PBE+SOC gives CuBa in Pm-3m, No. 221 a volume of 30.8 Å³ per atom.
PBE gives V<sub>2</sub>Nb<sub>2</sub>GeSi in P4mm, No. 99 (remark: doubtful: it includes the strain energy of another functional's geometry) an E<sub>f</sub> of -0.52 eV per atom.
PBE gives CuSnCd<sub>2</sub>O<sub>4</sub> in P4mm, No. 99 a crystallographic density D<sub>x</sub> of 6.582 g/cc, a mean NN distance of 2.130 angstrom, a unit-cell edge length a of 3.911 angstrom, a lattice constant c of 7.769 angstrom and an average Cu-site bond length (4 nearest neighbors) of 1.964 angstrom.
revPBE gives FeVC in P3m1, No. 156 (+1.6% uniaxial deformation along [0001]) a volume of 10.5 Å³ per atom.
r²SCAN predicts that ordered Cd<sub>0.75</sub>Zn<sub>0.25</sub>Se in Pm, No. 6 has an E<sub>f</sub> of -0.76 eV per atom.
PBEsol predicts that Al<sub>4</sub>Ni<sub>3</sub>Co in Pm, No. 6 has a volume of 11.9 Å³ per atom.
PBEsol predicts that Al<sub>4</sub>Sr in I4/mmm, No. 139 has an unscreened plasma energy averaged over polarisation directions of 4.403 eV, a bare in-plane plasma frequency ω<sub>p</sub>,ab of 5.030 eV, a ħω_p,c of 2.746 eV, a ⟨ρλ⟩ (orientational average) of 20.39 10⁻¹⁶ Ω m², a resistivity–mean free path product in the basal plane of 16.20 10⁻¹⁶ Ω m² and a product of resistivity and electron mean free path along the c direction of 42.32 10⁻¹⁶ Ω m².
PBE gives ZrTiH4 in C2/m an E<sub>f</sub> of -0.50 eV per atom.
GW (G₀W₀@PBE) predicts that potassium bromide in Fm-3m, No. 225 (at the lattice parameters of KI) has a calculated lowest direct band-gap energy E<sub>dir</sub> of 6.510 eV. When unstrained KBr (rock-salt, Fm-3m) is measured, the band gap is 7.5 eV (approximate).
PBE predicts that a nanosheet of ordered As<sub>2</sub>Se<sub>1.5</sub>S<sub>1.5</sub> (remark: doubtful) has an electron affinity (EA) of 3.69 eV.
EAM (force field) predicts that PdFe<sub>7</sub> in Cmmm, No. 65 (-1% uniaxial deformation along [100]) has a volume of 12.1 Å³ per atom.
PBE gives ordered WSe<sub>0.25</sub>S<sub>1.75</sub> in Cm, No. 8 ((100)-plane biaxial strain: -2.4%, cell clamped out of plane) (remark: doubtful) an electron effective mass of 0.42 m0.
PBEsol gives NbZrBaKO<sub>6</sub> in F-43m, No. 216 (remark: doubtful) a direction-averaged hole mass m<sub>h</sub> (harmonic mean) of 1.382 m0.
r2SCAN0 gives cubic indium phosphide in F-43m, No. 216 a calculated lowest direct band-gap energy E<sub>dir</sub> of 2.385 eV. Experiment gives it a band gap of 1.34 eV (zinc blende, 300 K).
GFN1-xTB (tight binding) predicts that Mo<sub>3</sub>WS<sub>5</sub>Se<sub>3</sub> in Pm, No. 6 (remark: doubtful: it relaxed to a cell whose proportions differ from the given one's by over 8%) has a volume of 18.3 Å³ per atom.
r²SCAN predicts that Ga<sub>7</sub>Pt<sub>3</sub> in Im-3m, No. 229 has a volume of 17.0 Å³ per atom.
r²SCAN gives CuPt-ordered Ga<sub>0.5</sub>Al<sub>0.5</sub>As in R3m, No. 160 (uniaxially strained by +1.5% along [0001], zero transverse strain) an electron effective mass of 0.08 m0.
MACE-MPA-0 (machine-learned potential) predicts that ZrNb<sub>4</sub>N<sub>5</sub> in R-3m, No. 166 (remark: without LO-TO splitting) has a maximum zone-center phonon frequency (no LO-TO splitting) of 479 cm^-1.
PBE gives Cs2Ga2SO3 in R-3m (remark: doubtful) a direction-averaged hole mass m<sub>h</sub> (harmonic mean) of 2.330 m0.
PBEsol gives Mn3PtN in R-3m (+2% biaxial strain in the (10-10) plane) (remark: doubtful) a strain energy per atom of 7.169 meV per atom.
PBE+D3(BJ) predicts that SnZnO<sub>2</sub> in Imma, No. 74 has a direction-averaged hole mass m<sub>h</sub> (harmonic mean) of 1.005 m0.
LAK gives TaSiC<sub>2</sub> in R3m, No. 160 a N(E) within ~0.2 eV of E<sub>F</sub> of 0.350 states/eV per atom and an average v<sub>F</sub> of 3.776 10⁵ m/s.
HSE03 gives Cu<sub>3</sub>KO<sub>2</sub> in R-3m, No. 166 (P = 2.5 GPa) a calculated lowest direct band-gap energy E<sub>dir</sub> of 2.804 eV.
PBE predicts that antiperovskite SnSr<sub>3</sub>O in Pm-3m, No. 221 has a unit-cell edge length a of 5.180 angstrom, a crystallographic density D<sub>x</sub> of 4.749 g/cc and a mean NN distance of 2.805 angstrom. When it is measured, a = 5.137 Å (300 K, synchrotron powder XRD) and the density is 4.78 g/cm³ (perovskite type).
PBE gives ordered Mg<sub>1.5</sub>Cd<sub>1.5</sub>Sb<sub>2</sub> in P-42m, No. 111 (P = 1.5 GPa) a volume of 30.0 Å³ per atom.
MACE-MPA-0 (machine-learned potential) gives GaInS<sub>3</sub> in R32, No. 155 an elastic stiffness constant C<sub>44</sub> of 14.38 GPa.
LDA gives PtWS<sub>2</sub>Se<sub>2</sub> in P-3m1, No. 164 (remark: doubtful) a N(E) within ~0.2 eV of E<sub>F</sub> of 0.203 states/eV per atom.
r²SCAN gives WS2 in P63/mmc (-3% biaxial strain in the (0001) plane, other dimensions held) a calculated lowest direct band-gap energy E<sub>dir</sub> of 2.303 eV. When WS2 (P63/mmc) is measured, the smallest direct gap is 1.97 eV (roughly, as the A exciton's energy, at an unstated temperature, by spectroscopic ellipsometry, on exfoliated multilayer flakes).
PBE predicts that TiSnPb<sub>2</sub>O<sub>6</sub> in P4/mmm, No. 123 has a crystallographic density D<sub>x</sub> of 8.459 g/cc, a mean NN distance of 2.156 angstrom, a unit-cell edge length a of 4.060 angstrom, a lattice constant c of 8.061 angstrom and an average Sn-site bond length (6 nearest neighbors) of 2.051 angstrom.
HSE06 gives Hf2GeSiS2 in P-4m2 (remark: doubtful: the step to a band edge, which was taken from another method's bands, may not hold here) a calculated energy band gap of 0.00 eV.
AM05 gives GaAlSc<sub>2</sub>N<sub>4</sub> in Cm, No. 8 a volume of 10.2 Å³ per atom.
LDA (VWN) gives Mo<sub>2</sub>TiZrSi<sub>4</sub> in Pmm2, No. 25 (+2% uniaxial deformation along [001]) a N(E) within ~0.2 eV of E<sub>F</sub> of 0.651 states/eV per atom.